Task: estimate the r2SCAN result for Rh₃Pr₃Li (Cmcm, No. 63).
Answer: energy of the cheapest swap of two unlike atoms 1.00 eV

Q: What does r2SCAN give for CuLu₂KS₄ (Cmcm, No. 63)?
A: The electronic permittivity by r2SCAN is 5.88.

Q: What does HSE06 give for hexagonal GaYO₃ (P6₃cm, No. 185)?
A: The theoretical least direct gap is 4.77 eV, the theoretical band gap with spin-orbit coupling is 4.75 eV, the density is 5.60 g/cm³ and the energy above competing phases is 34 meV/atom.

Task: estimate the r2SCAN result for the (211) face of PdTh (Pnma, No. 62).
Answer: surface energy 1.26 J/m2

Task: estimate the r²SCAN+D4 result for the (40-1) face of ordered Sb₂Te₁.₅Se₁.₅ (Cm, No. 8).
Answer: surface energy 0.27 J/m2

Task: estimate the r2SCAN result for the (110) surface of NaGe2N3 (Cmc21).
Answer: surface energy 1.25 J/m2

Task: estimate the r²SCAN+rVV10 result for the (111) face of cubic MoF₆.
Answer: surface energy 0.02 J/m2

Q: What does a hydrogen-like model (on r²SCAN's band mass) give for a Be interstitial defect (Beᵢ) in Ta₂MgN₄ (Cmcm, No. 63) (remark: a hydrogen-like estimate)?
A: The defect's donor level, below the conduction-band bottom is 0.00 eV and the defect's deepest level, from the nearer band edge is 0.00 eV.

Q: What does r2SCAN give for Sn₁₆AuCa₇O₃₂ (Cm, No. 8)?
A: The bulk modulus is 71 GPa.

Q: What does r2SCAN give for an O interstitial defect (Oᵢ) in CoFe₅ (Cmmm, No. 65) (remark: with a doubt in its output)?
A: The binding energy of one added O atom is 1.15 eV.

Q: What does r2SCAN give for Al₅CoMn (P4/mmm, No. 123)?
A: The shear modulus is 72 GPa and the Young's modulus is 176 GPa.

Task: estimate the HSE06 result for orthorhombic ZnSb.
Answer: theoretical least direct gap 1.00 eV

Task: estimate the r2SCAN result for ScNaP₂S₆ (P-31c, No. 163).
Answer: electrons' distance to the next band at their edge 0.06 eV, holes' least distance to the next band, among the states near their edge 0.00 eV, hole mass in the lightest direction 1.84 mₑ, hole mass in the heaviest direction 4.47 mₑ, distance from the holes' edge to the other spin's 0.00 eV and holes' distance to the next band at their edge 0.10 eV

Q: What does HSE06 give for SrZn2P2 (P-3m1)?
A: The theoretical least direct gap is 1.74 eV, the theoretical band gap with spin-orbit coupling is 1.48 eV, the density is 4.49 g/cm³ and the energy above competing phases is -103 meV/atom.
Experiment gives it a smallest direct gap of 1.89 eV (powder, diffuse reflectance) and a band gap of 1.7 eV (powder, diffuse reflectance).

Q: What does HSE06+MBD-FI give for 4Ha-TaSe₂ (scheme: MBD-FI, parts: layers)?
A: The exfoliation energy in HSE06+MBD-FI is 20.38 meV/Å².

Q: What does RPBE give for the (001) surface of Eu4Sb2O (I4/mmm)?
A: The adsorption energy of N by RPBE is 0.93 eV.

Q: What does r2SCAN give for Mg₂Sc₂Y (Cmcm, No. 63)?
A: The volume is 25.4 Å³/atom.

Q: What does r²SCAN+rVV10 give for the (100) face of ZrCuNaSe₃ (Pnma, No. 62)?
A: The ionization potential is 3.59 eV.

Task: estimate the r2SCAN result for In2(CN2)3 (R-3c).
Answer: bulk modulus 82 GPa

Q: What does r2SCAN give for FeV₂B₂ (P4/mbm, No. 127)?
A: The largest atomic moment is 2.12 μB, the magnetisation is 0.00 T, the size of the spin polarisation at Fermi level is 0.00 % and the lead of parallel spins over the best other order is -44 meV per magnetic atom.

Task: estimate the r²SCAN, against HSE06's band edges result for a Sn atom occupying a Ga lattice site (SnGa) in Ga₆Sr₅O₁₄ (P2₁/c, No. 14).
Answer: dopant donor level below the conduction-band bottom 1.06 eV and defect's deepest level, from the nearer band edge 1.06 eV

Task: estimate the r2SCAN result for Pb₂Pd₂Ca₃ (Pbcm, No. 57).
Answer: energy of the cheapest swap of two unlike atoms 1.12 eV

Q: What does r2SCAN give for the (111) face of V₇NbLa₈O₃₂ (P1, No. 1)?
A: The surface energy is 0.55 J/m2.

Q: What does BEEF-vdW, on RPBE's structures give for the (0001) face of VScB₄ (P6/mmm, No. 191)?
A: The adsorption energy of O by BEEF-vdW is -3.19 eV.